{"formula": "CoNi", "sg": "Pm-3m", "xc": "PBEsol", "cell volume per atom [A^3/atom]": 10.6}
{"formula": "BaCaAsBr", "sg": "R3̄m", "xc": "SevenNet-0 (machine-learned potential)", "incompressibility [GPa]": 27}
{"formula": "SrHgIn3", "sg": "I4mm", "xc": "r²SCAN", "mass per unit volume [g/cm³]": 7.519, "mean nearest-neighbour distance [Å]": 2.989, "length of lattice vector a [Å]": 4.709, "c-axis lattice parameter [Å]": 12.60, "average distance from the Hg site to its 5 nearest neighbors [Å]": 2.897}
{"formula": "Sc₂TaMn₃", "sg": "P4/mmm", "xc": "PBEsol", "remark": "doubtful", "net magnetic moment μ [μB per atom]": 0.56}
{"formula": "CdSn₂Zn₃O₆", "sg": "P4mm", "xc": "r2SCAN+rVV10", "cell volume per atom [A^3/atom]": 14.9}
{"formula": "A15 V3Ge", "sg": "Pm-3n", "case": "+3.6% shear strain between [110] and [001]", "xc": "r²SCAN", "D(E) averaged from about 0.2 eV below to about 0.2 eV above E_F [states/eV per atom]": 1.357, "energy difference ΔE with respect to the unstrained lattice [meV/atom]": 2.431, "shear stress τ [GPa]": 1.922}
{"formula": "BaCaTi2O6", "sg": "Pmm2", "case": "+2.4% biaxial strain in the (100) plane, other dimensions held", "xc": "GW (G0W0 from r2SCAN)", "calculated band gap E_g [eV]": 4.32}
{"formula": "WTaPd₄", "sg": "P4/mmm", "xc": "EAM (force field)", "remark": "doubtful: it relaxed to a cell whose proportions differ from the given one's by over 8%", "lowest q = 0 optical phonon frequency ν_opt (minus sign if imaginary) [1/cm]": 40.69}
{"formula": "Ba3HfTiMnO9", "sg": "P3m1", "xc": "r²SCAN", "remark": "doubtful", "electron effective mass [m₀]": 0.81}
{"formula": "ZrSi2", "sg": "Cmcm", "case": "+1% biaxial strain in the (010) plane", "xc": "r²SCAN", "D(E) averaged from about 0.2 eV below to about 0.2 eV above E_F [states/eV per atom]": 0.231, "energy difference ΔE with respect to the unstrained lattice [meV/atom]": 2.991, "average in-plane stress (tensile positive) [GPa]": 2.860}
{"formula": "In4Ga2Te3Se3", "sg": "P3m1", "case": "at 4 GPa", "xc": "HSE06+D3", "length of lattice vector a [Å]": 3.984, "c-axis lattice parameter [Å]": 24.13, "mass per unit volume [g/cm³]": 6.099, "mean nearest-neighbour distance [Å]": 2.611, "minimum first-shell distance around In [Å]": 2.560, "longest In–neighbour distance in the first coordination sphere [Å]": 2.747}
{"formula": "Cr₃Al", "sg": "Pm3̄n", "xc": "HSE06", "D(E) averaged from about 0.2 eV below to about 0.2 eV above E_F [states/eV per atom]": 0.518}
{"formula": "Ge₃SeTe₂", "sg": "P3m1", "xc": "PET-OMAD-S (machine-learned potential)", "cell volume per atom [A^3/atom]": 24.7}
{"formula": "GaBiS2", "sg": "C2/c", "xc": "HSE06", "remark": "doubtful: it includes the strain energy of another functional's geometry", "E_form [eV per atom]": -0.46}
{"formula": "ZrTiSe4", "sg": "P2/m", "case": "-1% biaxial strain in the (001) plane", "xc": "HSE06+D3(BJ)", "D(E) averaged from about 0.2 eV below to about 0.2 eV above E_F [states/eV per atom]": 0.059, "energy difference ΔE with respect to the unstrained lattice [meV/atom]": 1.530, "average in-plane stress (tensile positive) [GPa]": -1.095}
{"formula": "Sc₂IrNi₂Pt", "sg": "C2/c", "xc": "optB88-vdW", "D(E) averaged from about 0.4 eV below to about 0.4 eV above E_F [states/eV per atom]": 0.861}
{"formula": "wurtz-stannite Cu₂CdSiS₄", "case": "(010) in-plane biaxial strain of -0.75%", "xc": "HSE06", "length of lattice vector a [Å]": 7.584, "lattice parameter b [Å]": 6.549, "c-axis lattice parameter [Å]": 6.220, "mass per unit volume [g/cm³]": 4.255, "mean nearest-neighbour distance [Å]": 2.227, "minimum first-shell distance around S [Å]": 2.131, "expt.": "Cu2CdSiS4 (Pmn21): a = 7.6, b = 6.48, c = 6.25 Å (diffraction, on the paper's own axes); unstrained Cu2CdSiS4 (low-temperature, orthorhombic, Pmn21): density 4.2621 g/cm³ (X-ray density)"}
{"formula": "HfCo₂NiSi₅", "sg": "P3m1", "case": "-0.8% axial strain in the [0001] direction", "xc": "r²SCAN", "length of lattice vector a [Å]": 3.855, "c-axis lattice parameter [Å]": 9.619, "mass per unit volume [g/cm³]": 6.646, "mean nearest-neighbour distance [Å]": 2.308, "minimum first-shell distance around Si [Å]": 2.230, "longest Si–neighbour distance in the first coordination sphere [Å]": 2.846}
{"formula": "stibivanite (Sb2VO5)", "sg": "C2/c", "case": "spins alternating (001) planes", "xc": "mTASK", "net magnetic moment μ [μB per atom]": 0.00}
{"formula": "Ni3Au2AgPb2", "sg": "Amm2", "xc": "OFR2", "remark": "doubtful: it includes the strain energy of another functional's geometry", "E_form [eV per atom]": 0.20}
{"formula": "PtSe₂O₆F₂", "sg": "P3̄", "case": "at the lattice parameters of PtS₂O₆F₂", "xc": "r2SCAN+rVV10", "D(E) averaged from about 0.4 eV below to about 0.4 eV above E_F [states/eV per atom]": 0.371}
{"formula": "CaMoMnP2", "sg": "I-4m2", "xc": "PBEsol", "mass per unit volume [g/cm³]": 5.229, "mean nearest-neighbour distance [Å]": 2.507, "length of lattice vector a [Å]": 3.942, "c-axis lattice parameter [Å]": 10.34, "average distance from the Mo site to its 4 nearest neighbors [Å]": 2.368}
{"formula": "CaOF", "sg": "C2/m", "case": "(001) in-plane biaxial strain of +3.6%", "xc": "HSE06", "calculated band gap E_g [eV]": 5.71}
{"formula": "Pd7Ag", "sg": "Fm-3m", "xc": "BEEF-vdW", "Poisson's ratio ν_H in the Hill approximation": 0.366, "polycrystalline longitudinal sound velocity [km s⁻¹]": 4.130, "transverse sound velocity v_t of the polycrystalline aggregate [km s⁻¹]": 1.900, "Θ_D (elastic) [K]": 252.6}